| Crystal | Space group | System | Theory | Remark | Result | lab value |
|---|---|---|---|---|---|---|
| MgSi2B12 | Pnma | As_Si center, 4c lattice site at (0.42, 0.25, 0.1) in reduced coordinates | r2SCAN with HSE06 band edges | - | transition level above valence band (+1/0) 2.55 eV; transition level below conduction band (+1/0) 0.09 eV | - |
| NiPt3 (001) | P4/mmm | outermost layer Pt, subsurface Ni and, on the other side, outermost layer Pt, subsurface Pt and Ni | DFT (r2SCAN) | - | mean surface energy 1.93 J/m²; mean tensile surface stress averaged over directions 3.3 N/m | - |
| LaY15O24 (001) | C2 | outermost layer YO3, subsurface 2 Y, from the bulk band edges | hybrid DFT (HSE06) | - | electron affinity 0.4 eV | - |
| Pt6B | C2/c | (110) surface, ending in Pt over B, Pt and Pt | DFT (r2SCAN) | - | tensile surface stress averaged over directions 1.5 N/m | - |
| MnPtSb | F-43m | - | DFT (r2SCAN) | - | volume 20 Å³/atom | volume 19.86 Å³/atom (diffraction) |
| ScAt3 | C2/m | - | r2SCAN+rVV10 | - | energy of formation -1.2 eV/atom | - |
| β-silicon nitride | - | O_i–P_Si | hybrid DFT (HSE06) | the host may rearrange around P_Si–O_i(-3) | transition level above valence band (-1/-3) 4.89 eV; transition level below conduction band (-1/-3) 0.89 eV | - |
| Au3NbTe4 | P-43m | I_Te center | r2SCAN+rVV10 with HSE06 band edges | - | transition level above valence band (+1/0) 0.89 eV; transition level below conduction band (+1/0) 0.68 eV; transition level above valence band (0/-1) 1.13 eV; transition level below conduction band (0/-1) 0.44 eV | - |